PBEsol+DMFT predicts that gamma-FeSi2 has a largest lasting magnetic moment of any d shell in the paramagnetic regime of 0.301 Bohr magnetons, a highest instantaneous on-site magnetic moment of the d electrons of 1.602 Bohr magnetons and a m*/m_band of 1.345.

OFR2 gives Cu3N (Pm-3m) (+1.5% [111] uniaxial strain) a V/N of 13.5 Å^3/atom. Experiment gives unstrained Cu3N (Pm-3m) a volume of 13.87 Å³/atom (diffraction).

r²SCAN gives CaHgO2 (P6_3/mmc) a lowest q = 0 optical phonon frequency ν_opt (minus sign if imaginary) of 18.69 cm-1, a one-third of the trace of the high-frequency dielectric tensor of 3.920, a zero-frequency electronic refractive index (directional average) of 1.980 and a Δn (ne − no) of 0.284.

r²SCAN predicts that Ca3Mg4Ag2La3 (Imm2) has a vL (polycrystal) of 3.906 km s⁻¹, a speed of sound (shear waves, polycrystal) of 2.184 km s⁻¹ and a Debye temperature from elastic wave velocities of 234.3 K.

PBEsol predicts that MoCo3 (Pm-3m) has a density of states N(E) averaged over approximately EF ± 0.4 eV of 0.958 states/eV per atom, a degree of spin polarisation around EF of -1.18 %, a highest Gamma-point phonon wavenumber of the calculated cell of 282.4 cm-1 and a largest local spin magnetic moment μ_spin of 0.188 Bohr magnetons.

PET-MAD-S 1.6 (machine-learned potential) gives Al3PAs2 (I-4m2) (-1% (001) biaxial strain) a V/N of 21.9 Å^3/atom.

r²SCAN gives half-Heusler ZrRhSb (+0.5% (110) biaxial strain) a mass density of 8.350 g/cm³, an average nearest-neighbour interatomic distance of 2.726 Å, a smallest first-neighbour distance of rhodium of 2.725 Å, a longest Rh–neighbour distance in the first coordination sphere of 2.740 Å and a perpendicular strain ε⊥ along the (110) normal of -0.422 %.

PET-OMat-S (machine-learned potential) predicts that ilmenite NiTiO3 (R-3) (+3% [1-100] uniaxial strain) (remark: not the ground state) has a V/N of 10.5 Å^3/atom. Experimentally, unstrained NiTiO3 (R-3) has a volume of 10.11 Å³/atom (diffraction).